Within optPBE-vdW, trigonal AlSnTe3 (P-31m, #162) is found to have an atomic volume of 34.0 Å³ per atom.
Within PBEsol+SOC, tetragonal Fe2Pt3 (I4/mmm, #139) is found to have a density of states within about 0.2 eV of the Fermi energy of 0.767 states/eV per atom, a maximum spin magnetic moment on a single atom of 2.930 μB and a largest magnitude of the atomic orbital moment μL of 0.063 μB.
bct Si (I4/mmm, #139) (at 4 GPa) was studied in GW (G₀W₀@r2SCAN), where its theoretical E_gap equals 0.68 eV. Experiment gives Si (adamantine, Fd-3m) at ambient pressure a band gap of 1.12 eV (300 K).
PtMn3B2 (Fmm2) was studied in HSE06, where its ΔHf equals -0.13 eV/atom.
trigonal La2LuO3 (P-3m1, #164) was studied in PBEsol, where its frequency of the lowest Γ-point optical mode (negative values denote imaginary frequencies) equals 90.48 cm⁻¹.
Within WC, Ca2Cu2Sn (Cmmm) is found to have a density of states within about 0.2 eV of the Fermi energy of 0.485 states/eV per atom.
tetragonal YNbO4 (I41/a) was studied in revPBE0, where its theoretical E_gap equals 6.25 eV. In the lab, YNbO4 (C2/c) shows a band gap of 4.1 eV (powder, absorption edge and luminescence excitation).
Within r2SCAN, rhombohedral Na3MnH6 (R-3, #148) (-3.6% biaxial strain in the (11-20) plane, other dimensions held) is found to have a net magnetic moment μ of 0.20 Bohr magnetons per atom.
Within DD-RSH-CAM, MgSnGe2O6 (R3) is found to have a theoretical E_gap of 5.38 eV.
Within r2SCAN, tetragonal Ta3MoV2C6 (P4mm, #99) is found to have an atomic volume of 10.4 Å³ per atom.
PtPb2 (Fm-3m) was studied in rMS-RPBEl, where its density of states within about 0.2 eV of the Fermi energy equals 0.468 states/eV per atom and its Fermi velocity averaged over the Fermi surface equals 8.916 10⁵ m/s.
monoclinic RbNaMgO2 (C2/c, #15) (+3% biaxial strain in the (001) plane) was studied in r2SCAN, where its static dielectric constant κ equals 12.3.
Within PBEsol, pyrite-type PtSb2 (Pa-3, #205) is found to have a density of states within about 0.4 eV of the Fermi energy of 0.176 states/eV per atom.
Within PBEsol, orthorhombic SrMgS4 (I222, #23) is found to have a me* of 0.46 m0.
Within r2SCAN, tetragonal CaZr2Pt2 (I4/mmm, #139) is found to have a frequency of the lowest Γ-point optical mode (negative values denote imaginary frequencies) of 104.0 cm⁻¹.
Within HSE06, rhombohedral KRb2TlCl6 (R-3, #148) is found to have a ΔHf of -1.59 eV/atom.
hexagonal RuRh3 (P63/mmc, #194) was studied in PBEsol, where its density of states within about 0.2 eV of the Fermi energy equals 1.372 states/eV per atom.
tetragonal ordered AlP0.25As0.5Sb0.25 (I-42m, #121) was studied in PBEsol, where its elastic constant C13 equals 53.22 GPa, its elastic constant C33 equals 103.4 GPa, its elastic constant C44 equals 49.11 GPa, its Hill-averaged Poisson ratio equals 0.272, its theoretical Vickers hardness (Hv, empirical model) equals 5.697 GPa and its aggregate compressional wave velocity VP equals 5.776 km/s.
orthorhombic Sc2AlN3 (Cmcm, #63) was studied in PBEsol, where its frequency of the lowest Γ-point optical mode (negative values denote imaginary frequencies) equals 105.9 cm⁻¹.
tetragonal ordered CdSe0.25Te0.75 (P-4m2, #115) was studied in HISS, where its theoretical minimum vertical band gap equals 1.742 eV.
Within HSE06, Cd3ZnS4 (P-43m) is found to have a theoretical E_gap of 2.35 eV.
Within optB88-vdW, rhombohedral Ti2Ru3Sb2 (R3m, #160) (remark: doubtful: it includes the strain energy of another functional's geometry) is found to have a ΔHf of -0.41 eV/atom.
LiCa2NSe (P4/mmm) was studied in WC, where its atomic volume equals 18.2 Å³ per atom.
trigonal CsRbTeF6 (P3, #143) was studied in r2SCAN (remark: doubtful), where its reciprocal of the direction-averaged inverse hole effective mass equals 7.014 m0.